TaMo (Pm-3m)
functional: r2SCAN
bulk modulus: 241 GPa

CuGa2AsSe2 (I-4m2, no. 119)
functional: r²SCAN+rVV10
energy of formation: -0.51 eV/atom

Ca2BeN2 (C2/m, no. 12)
functional: r2SCAN
energy of formation: -1.11 eV/atom

Ho4AlS2 (Cmcm, no. 63), (012) surface
functional: r²SCAN+rVV10
surface energy: 1.27 J/m2

LiHgAsO4 (I-4, no. 82)
functional: r2SCAN
net moment: 0.00 μB/atom

pilsenite (Bi4Te3)
functional: optB88-vdW
volume: 35.5 Å³/atom
observed: volume 34.22 Å³/atom (diffraction)

CaZrN2 (R-3m, no. 166), (10-14) surface
functional: r2SCAN
surface energy: 1.06 J/m2

Sr2SiO3Cl2 (I4/m)
functional: r2SCAN
shear modulus: 26 GPa
Young's modulus: 68 GPa

AlB2-type BaGa2 (P6/mmm), (11-22) surface
functional: r²SCAN+rVV10
work function: 3.03 eV

Hf5Si3 (P63/mcm, no. 193)
functional: r2SCAN
volume: 18.3 Å³/atom

bixbyite-type Fe2O3
functional: HSE06
energy of formation: -1.72 eV/atom
observed: Fe2O3 (R-3c): formation enthalpy -824.2 kJ/mol

ScFeP (Pnma, no. 62)
functional: PBEsol+DMFT at 600 K with a fixed double counting, paramagnetic
paramagnet's gap by DMFT: 0.0 eV
mass enhancement by DMFT: 2.93
electronic heat capacity coefficient γ by DMFT, per formula unit: 33.1 mJ/(mol K²)
largest instantaneous local moment along one axis by DMFT: 2.11 μB
paramagnet's largest lasting local moment along one axis by DMFT: 1.39 μB

V2SnC MAX phase (P63/mmc, no. 194)
functional: r²SCAN+DMFT at 600 K with a fixed double counting, paramagnetic
paramagnet's gap by DMFT: 0.0 eV
mass enhancement by DMFT: 1.24
largest instantaneous local moment along one axis by DMFT: 1.79 μB
paramagnet's largest lasting local moment along one axis by DMFT: 0.18 μB

CCl2F2 (Fdd2, no. 43)
functional: r²SCAN+rVV10
volume: 18.8 Å³/atom

SrMg2N2 (P-3m1, no. 164)
functional: HSE06
calculated band gap: 2.96 eV

WTc2Si (Fm-3m, no. 225), (110) surface
functional: r2SCAN
surface energy: 2.76 J/m2